LiSm2IrO6 (P21/c) by DFT-r2SCAN (remark: 4f moments left out) => largest atomic moment 0.81 μB, magnetisation 0.00 T, lead of parallel spins over the best other order -6 meV per magnetic atom
MnCrO4 (Cmcm) by r2SCAN+rVV10 => largest atomic moment 3.68 μB, magnetisation 0.82 T, size of the spin polarisation at Fermi level 100 %, lead of parallel spins over the best other order 1 meV per magnetic atom [expt.: Mn0.5Cr0.5O2 (alloy, orthorhombically distorted rutile, CaCl2 type, Pnnm): saturation moment per atom 0.107 μB]
Mg4Co2PtO8 (I4/mmm) by r2SCAN+U => largest atomic moment 2.58 μB, magnetisation 0.00 T, lead of parallel spins over the best other order -82.1 meV per magnetic atom
FeRuIr (Amm2, no. 38) by DFT-r2SCAN => largest atomic moment 2.94 μB, magnetisation 0.00 T, size of the spin polarisation at Fermi level 0.0 %, lead of parallel spins over the best other order -151.7 meV per magnetic atom
LiFePd$_2$ (Fm$\bar{3}$m, no. 225) by DFT-r2SCAN => largest atomic moment 3.45 μB, magnetisation 0.84 T, size of the spin polarisation at Fermi level 70 %, lead of parallel spins over the best other order 47 meV per magnetic atom
Mn$_2$CdP$_2$ (P$\bar{3}$m1, no. 164) by DFT-r2SCAN => largest atomic moment 3.79 μB, magnetisation 0.00 T, lead of parallel spins over the best other order -378.8 meV per magnetic atom
dichromium pentafluoride (C2/c, no. 15) by r2SCAN+U => largest atomic moment 3.06 μB, magnetisation 0.00 T, lead of parallel spins over the best other order -9 meV per magnetic atom [expt.: ordered moment 3.59 μB (for Cr, 2 K, neutron powder diffraction)]
CeIr3Al2 (P6/mmm) by DFT-PBE => largest atomic moment 0.39 μB, magnetisation 0.04 T, size of the spin polarisation at Fermi level 45 %, lead of parallel spins over the best other order 1 meV per magnetic atom
LiCrVCl$_6$ (Pnn2, no. 34) by DFT-PBE => largest atomic moment 2.92 μB, lead of parallel spins over the best other order 16 meV per magnetic atom
CoMnFeO4 (Pnma) by r2SCAN+U => largest atomic moment 3.92 μB, magnetisation 0.93 T, lead of parallel spins over the best other order -79 meV per magnetic atom
MnScF6 (C2/c) by r2SCAN+U => largest atomic moment 3.34 μB, magnetisation 0.43 T, lead of parallel spins over the best other order 3 meV per magnetic atom
BaVO3 (P63/mmc) by DFT-r2SCAN => largest atomic moment 0.37 μB, magnetisation 0.00 T, lead of parallel spins over the best other order -20 meV per magnetic atom
SrMn$_2$P$_2$ (P$\bar{3}$m1, no. 164) by r2SCAN+rVV10 => largest atomic moment 3.85 μB, magnetisation 0.00 T, lead of parallel spins over the best other order -388 meV per magnetic atom
Li$_2$MnOS (I2$_1$2$_1$2$_1$, no. 24) by DFT-r2SCAN => largest atomic moment 3.79 μB, magnetisation 0.00 T, lead of parallel spins over the best other order -183 meV per magnetic atom
CuCl$_4$ (P2$_1$/c, no. 14) by r2SCAN+rVV10 (remark: the magnetic order is undecided) => largest atomic moment 0.56 μB, magnetisation 0.10 T, lead of parallel spins over the best other order 0.2 meV per magnetic atom
LiCaNi4 (F-43m) by DFT-r2SCAN (remark: the magnetic order is undecided) => largest atomic moment 0.31 μB, magnetisation 0.14 T, size of the spin polarisation at Fermi level 31 %, lead of parallel spins over the best other order 2 meV per magnetic atom